Computed values

DFT-r2SCAN predicts that a Te substitutional on I in a sheet of ZrPI (11.1% Te) has a computed widest band gap in the vicinity of the Fermi level of 1.718 eV and a computed E_LUMO − E_HOMO of 0.000 eV.

PBEsol+D3(BJ) gives α-sodium aluminum dioxide a computed widest band gap in the vicinity of the Fermi level of 4.652 eV and a computed E_LUMO − E_HOMO of 4.652 eV.

DFT-PBEsol predicts that hexagonal TiCs2Ge3O9 (#176) has a computed widest band gap in the vicinity of the Fermi level of 2.900 eV and a computed E_LUMO − E_HOMO of 2.900 eV.

DFT-PBEsol gives a neutral Cd vacancy (site 2 of 2) in Cd2HgZn2S5 (R3m) (30-atom cell) (remark: doubtful: the moment doesn't fit the electron count, so bands are partly filled on this k-mesh) a computed widest band gap in the vicinity of the Fermi level of 0.822 eV and a computed E_LUMO − E_HOMO of 0.000 eV.

DFT-PBEsol gives a Mn substitutional on Zn (site 2 of 3) in monoclinic ordered Mg0.5Zn0.5O (#8) (1 in 6) a computed widest band gap in the vicinity of the Fermi level of 0.843 eV and a computed E_LUMO − E_HOMO of 0.184 eV. As measured, Mg0.5Zn0.5O (alloy) has a band gap of 4.5 eV (film).

HSE06@PBE gives HfSiO4 (I41/amd) a computed widest band gap in the vicinity of the Fermi level of 7.259 eV and a computed E_LUMO − E_HOMO of 7.259 eV. In experiments on HfSiO4 (amorphous), the band gap is 6.0 eV.

r2SCAN+D4 predicts that Cs2Mg2Br3I3 (Pm) has a computed widest band gap in the vicinity of the Fermi level of 4.345 eV and a computed E_LUMO − E_HOMO of 4.345 eV.

DFT-PBE gives a P substitutional on S (site 2 of 2) in rhombohedral Cd3SSe2 (#146) (1 in 4) a computed widest band gap in the vicinity of the Fermi level of 0.707 eV and a computed E_LUMO − E_HOMO of 0.000 eV.

PBE0 predicts that orthorhombic TiGeO4 (#65) has a computed widest band gap in the vicinity of the Fermi level of 3.670 eV and a computed E_LUMO − E_HOMO of 3.670 eV.

DFT-HSE06 predicts that Pb substituting for Li in LiCNS (P63mc) (1 in 8) has a computed widest band gap in the vicinity of the Fermi level of 2.964 eV, a computed E_LUMO − E_HOMO of 0.065 eV, a total magnetic moment per cell of 1 μ_B and a largest local spin magnetic moment μ_spin of 0.266 μ_B.

DFT-PBE predicts that an In substitutional on Si in 3C-carborundum (1 in 16) has a computed widest band gap in the vicinity of the Fermi level of 1.351 eV and a computed E_LUMO − E_HOMO of 0.000 eV. Experiment gives undoped SiC (F-43m) a band gap of 2.3 eV.

B3LYP gives monoclinic zirconium(IV) oxide (#14) a computed widest band gap in the vicinity of the Fermi level of 5.534 eV and a computed E_LUMO − E_HOMO of 5.534 eV. Measurements on it find a band gap of 5.83 eV (monoclinic, direct).

DFT-PBE predicts that a neutral vacant Nb site in B-diniobium pentoxide (28-atom cell) has a computed widest band gap in the vicinity of the Fermi level of 1.781 eV and a computed E_LUMO − E_HOMO of 0.018 eV. In the lab, Nb2O5 (phase not stated) shows a band gap of 3.4 eV (n-type).

DFT-HSE06 predicts that low cristobalite (silicon(IV) oxide) has a computed widest band gap in the vicinity of the Fermi level of 7.398 eV and a computed E_LUMO − E_HOMO of 7.398 eV. Experiment gives SiO2 (amorphous) a band gap of 8.9 eV (approximate).

WC predicts that tetragonal ordered MgSn0.5Si0.5N2 (#82) has a computed widest band gap in the vicinity of the Fermi level of 2.231 eV and a computed E_LUMO − E_HOMO of 2.231 eV.

DFT-r2SCAN predicts that a Si substitutional on Ga in trigonal ordered Ga0.5Al0.5BN2 (#156) (1 in 4) has a computed widest band gap in the vicinity of the Fermi level of 4.354 eV and a computed E_LUMO − E_HOMO of 0.000 eV.

HSE06@PBE gives a neutral Ta-on-Nb antisite defect in tetragonal NbTaMgO6 (#102) (36-atom cell) a computed widest band gap in the vicinity of the Fermi level of 4.457 eV and a computed E_LUMO − E_HOMO of 4.457 eV.

DFT-PBEsol gives a neutral vacant Ga site in a sheet of gallium monoselenide (GaSe) (36-atom cell) a computed widest band gap in the vicinity of the Fermi level of 1.055 eV and a computed E_LUMO − E_HOMO of 0.000 eV.

HSE06@PBE predicts that orthorhombic antimony selenide iodide (SbSeI) (#62) has a computed widest band gap in the vicinity of the Fermi level of 1.955 eV and a computed E_LUMO − E_HOMO of 1.955 eV. As measured, it has a band gap of 1.7 eV.

B3LYP predicts that a neutral Se vacancy in WSSe (P-6m2) (24-atom cell) has a computed widest band gap in the vicinity of the Fermi level of 1.726 eV and a computed E_LUMO − E_HOMO of 1.726 eV. In the lab, WSSe (P3m1) shows an optical gap of 1.9 eV (film, 1 layer, 0 K, photoluminescence).

PBEsol+D3 gives Pb substituting for Al in AlAs (Imm2) (under -1.5% of biaxial strain in the (110) plane, 1 in 16) (remark: doubtful: the moment doesn't fit the electron count, so bands are partly filled on this k-mesh) a computed widest band gap in the vicinity of the Fermi level of 0.681 eV and a computed E_LUMO − E_HOMO of 0.000 eV. In experiments on undoped AlAs (F-43m), the band gap is 2.17 eV (300 K, indirect).

DFT-PBEsol gives an In substitutional on Sn in tetragonal TiSnPb2O6 (#99) (1 in 4) a computed widest band gap in the vicinity of the Fermi level of 2.224 eV and a computed E_LUMO − E_HOMO of 0.000 eV.

HSE06@PBE gives a neutral Si-on-Pb antisite defect in rhombohedral PbSiC2 (#160) (under -1% of biaxial strain in the (0001) plane (on the ordered crystal's own axes), 28-atom cell) a computed widest band gap in the vicinity of the Fermi level of 1.428 eV and a computed E_LUMO − E_HOMO of 1.428 eV.

AM05 gives monoclinic SnBaP2O8 (#12) a computed widest band gap in the vicinity of the Fermi level of 4.110 eV and a computed E_LUMO − E_HOMO of 4.110 eV. As measured, it has an optical gap of 3.65 eV (UV absorption edge, UV-Vis absorption).

DFT-PBEsol gives a neutral Hf-on-Si antisite (site 1 of 2) in HfZrSi2O8 (I-4m2) (36-atom cell) a computed widest band gap in the vicinity of the Fermi level of 4.741 eV and a computed E_LUMO − E_HOMO of 4.741 eV.

DFT (LDA) predicts that a Sb substitutional on As (next to 4 Al) in monoclinic Al4GaInAs6 (#3) (1 in 12) has a computed widest band gap in the vicinity of the Fermi level of 0.865 eV and a computed E_LUMO − E_HOMO of 0.865 eV.

HSE06@PBE gives SnGe3Si2N8 (Pm) a computed widest band gap in the vicinity of the Fermi level of 3.695 eV and a computed E_LUMO − E_HOMO of 3.695 eV.

rSCAN predicts that a Cd substitutional on Y in wakefieldite (yttrium vanadate) (25% Cd) has a computed widest band gap in the vicinity of the Fermi level of 3.283 eV and a computed E_LUMO − E_HOMO of 0.000 eV. Measurements on undoped YVO4 (I41/amd) find a band gap of 3.8 eV.

DFT-PBEsol gives a Ga substitutional on Si in hexagonal ordered Sn1.5Si1.5N4 (#174) (1 in 6) (remark: doubtful: the moment doesn't fit the electron count, so bands are partly filled on this k-mesh) a computed widest band gap in the vicinity of the Fermi level of 1.401 eV and a computed E_LUMO − E_HOMO of 0.000 eV.

HSE06@PBE predicts that a neutral vacant O site (site 2 of 2) in rhombohedral ordered LiTa0.5Nb0.5O3 (#146) (40-atom cell) has a computed widest band gap in the vicinity of the Fermi level of 4.115 eV and a computed E_LUMO − E_HOMO of 1.072 eV.

DFT-HSE06 predicts that cubic zinc monosulfide has a computed widest band gap in the vicinity of the Fermi level of 3.071 eV and a computed E_LUMO − E_HOMO of 3.071 eV. Experiment gives it a band gap of 3.54 eV (β, 300 K).

DFT-HSE06 gives monoclinic H2CdGeO4 (#6) a computed widest band gap in the vicinity of the Fermi level of 3.144 eV and a computed E_LUMO − E_HOMO of 3.144 eV.